First-principles data

α-Bi2O3; HSEsol; a-axis lattice constant: 5.796 Å; unit cell dimension b: 8.150 Å; unit-cell parameter c: 7.434 Å; unit-cell angle β: 112.90 °; vs measured: a = 5.849, b = 8.164, c = 7.504 Å (alpha, monoclinic, 300 K, synchrotron powder XRD, on the paper's own axes)